Computed values

Crystal & Symmetry & Case & lab value & Theory & Remark & Result \\
\hline
Na2In3Br4Cl & C2/m & - & - & r2SCAN & - & volume per atom 31.2 Å³/atom \\
MnAu5 & Cmmm & on the lattice of MnPd5 & - & r²SCAN+rVV10 & - & net magnetization 0.73 μB per atom \\
scheelite yttrium orthoniobate & - & (001) in-plane biaxial strain of +2.4%, no out-of-plane cell relaxation & unstrained YNbO4 (C2/c): band gap 4.4 eV (transmittance) & PBEsol & - & computed E_g (direct) 3.930 eV \\
IrNiCuAl & F-43m & - & - & N12 & - & volume per atom 12.3 Å³/atom \\
Ca1 F6 Li1 Y1 & P3 & - & - & PBEsol & doubtful & reciprocal of the direction-averaged inverse hole effective mass 1.789 m_0 \\
Ge1 Mg1 V1 & P4/nmm & - & - & HSE06 & - & formation energy from the elements -0.31 eV atom⁻¹ \\
Ba2Ca4P2SbAs & I4mm & - & - & r2SCAN & - & CBM effective mass 0.55 m_0 \\
Ag1 Cd1 Cu1 S2 Sn1 Te2 & C2 & - & - & mTASK & - & computed VBM–CBM gap 0.51 eV \\
K2 Na1 O4 P1 & I-4 & in the unit cell of K2NaSbO4 & - & HSE06+BSE & - & binding energy of the lowest zero-momentum exciton 1.248 eV; real part of the complex refractive index at 589 nm with excitonic effects 1.627 \\
Ru7 Ti1 & Cmm2 & - & - & PBEsol & - & elastic Debye temperature θ_D 535.5 K \\
Ca2 Rh1 & I4/mcm & - & - & BEEF-vdW & - & formation energy from the elements -0.37 eV atom⁻¹ \\
La2 Mg1 O6 Ti1 & C2/m & - & La2 Mg1 O6 Ti1 (P21/c): volume 12.10 Å³/atom (diffraction) & r²SCAN+D3(BJ)-ATM & - & volume per atom 12.1 Å³/atom \\
As1 Na1 Zn1 & P6_3/mmc & - & - & HSE06 & - & computed VBM–CBM gap 1.32 eV \\
Bi2 Mg1 Te4 & R-3m & - & - & rVV10 & - & CBM effective mass 0.11 m_0 \\
Cu1 Mg1 Pd2 & P4/mmm & - & - & PBEsol & - & lowest zone-centre optic mode frequency (negative when imaginary) 128.6 1/cm; ρ_ab (phonon-limited, 300 K) 3.760 uOhm cm; c-axis ρ_e-ph at room temperature 5.374 uOhm cm; total EPC strength λ 0.104; electron mean free path at room temperature 40.40 nm \\
O3 Ru1 Ti1 & R-3 & - & - & HSE06 & - & elastic stiffness constant C13 186.4 GPa; elastic stiffness constant C33 268.6 GPa; elastic stiffness constant C44 128.6 GPa; VRH Poisson's ratio 0.336; polycrystalline longitudinal sound velocity 7.466 km s⁻¹; polycrystalline transverse sound velocity 3.713 km s⁻¹ \\
Mo5 Ta1 Ti2 & I4/mmm & - & - & PET-OMat-S (machine-learned potential) & - & G_VRH 35.89 GPa; modulus of elasticity (Hill average) 101.6 GPa; elastic stiffness constant C11 291.8 GPa; elastic stiffness constant C12 153.0 GPa; elastic stiffness constant C13 154.2 GPa; elastic stiffness constant C33 298.8 GPa \\
ordered In0.25Ga0.25Al0.5Sb & Amm2 & - & - & TASK & - & CBM effective mass 0.10 m_0 \\
In2Ga5As7 & R3m & - & - & AM05 & doubtful: it includes the strain energy of another functional's geometry & formation energy from the elements -0.27 eV atom⁻¹ \\
ordered MgLaAgSi0.5Ge1.5 & C2 & - & - & PBEsol & - & bulk modulus K 78 GPa \\
Au1 La1 Se2 & Pnnm & (010) in-plane biaxial strain of -4.5%, no out-of-plane cell relaxation & - & HSE06 & - & average nearest-neighbor distance ⟨d_NN⟩ 2.569 Å; minimum first-shell distance around La 2.953 Å; maximum first-shell bond length around lanthanum 2.964 Å \\
magnesium boronitride (Mg3BN3) & P6_3/m & under 12 GPa pressure & - & r²SCAN+D3(BJ) & - & computed VBM–CBM gap 3.05 eV \\
magnesium molybdate (MgMoO4) & C2/c & - & - & r2SCAN & - & CBM effective mass 4.38 m_0 \\
IrN2 & P21/c & - & - & LDA & without LO-TO splitting & maximum zone-center phonon frequency (no LO-TO splitting) 912 1/cm \\
chalcopyrite magnesium silicon diphosphide & I-42d & +1% [110] uniaxial strain & unstrained MgSiP2 (chalcopyrite, I-42d): a = 5.718 Å (298 K), density 2.29 g/cm³ (from lattice constants) & r2SCAN & - & length of lattice vector a 5.752 Å; c-axis length 10.11 Å; density ρ 2.270 g/cm3; average nearest-neighbor distance ⟨d_NN⟩ 2.326 Å; minimum first-shell distance around Mg 2.548 Å; maximum first-shell bond length around magnesium 2.555 Å \\
Mg4CdZnO6 & P-3m1 & -2.4% uniaxial strain along [0001], other dimensions held & - & HLE16 & - & computed VBM–CBM gap 3.32 eV \\
Fe1 Na1 S3 & R-3 & +2% (0001) biaxial strain & - & WC & without LO-TO splitting & maximum zone-center phonon frequency (no LO-TO splitting) 405 1/cm \\
K4 Sb2 Zn1 & R-3m & - & - & HSE06 & - & lowest zone-centre optic mode frequency (negative when imaginary) 25.45 1/cm \\
Mg1 Pb1 S1 Se1 & P4/mmm & in the unit cell of MgCdSSe & - & PBEsol & - & lowest zone-centre optic mode frequency (negative when imaginary) 68.36 1/cm \\
RbBrF2 & P63/mmc & - & - & AM05 & - & volume per atom 27.8 Å³/atom \\
Y2H2ClI3 & P3m1 & - & - & PET-OMat-S+D3(BJ) (machine-learned potential) & - & elastic stiffness constant C44 7.51 GPa; VRH Poisson's ratio 0.252 \\
As1 C1 Zr2 & R3m & - & - & TPSS & - & volume per atom 16.5 Å³/atom \\